Computed values

| compound | symmetry | functional | volume [Å³/atom] | observed |
|---|---|---|---|---|
| rhombohedral LiCaF3 | R3c | DFT-r2SCAN | 11.4 | - |
| ZrRu6P4 | P-6m2 | DFT-PBEsol | 13.5 | - |
| tetragonal La2Rh2Ga | P4/mbm | DFT-r2SCAN | 22.1 | - |
| cubic Cs2Ge2O3 | I213 | r2SCAN+rVV10 | 22.1 | - |
| CrPt5P | P4/mmm | DFT-r2SCAN | 15.1 | - |
| hexagonal yttrium fluoride (YF3) | P63/m | DFT-r2SCAN | 13.3 | YF3 (Pnma): volume 11.96 Å³/atom (diffraction) |
| defect chalcopyrite zinc aluminum selenide | - | DFT-r2SCAN | 24.2 | volume 23.58 Å³/atom (diffraction) |
| B11 ZrAg | P4/nmm | DFT-PBE | 20.3 | volume 19.85 Å³/atom (diffraction) |
| rhombohedral magnesium orthotellurate (Mg3TeO6) | R3 | DFT-r2SCAN | 10.5 | - |
| orthorhombic strontium imide (SrNH) | Pnma | r2SCAN+rVV10 | 13.8 | - |
| hexagonal TlHf2TiS6 | P-62m | DFT-r2SCAN | 24.3 | - |
| orthorhombic Sr4SbCl5 | Immm | r2SCAN+rVV10 | 32.0 | - |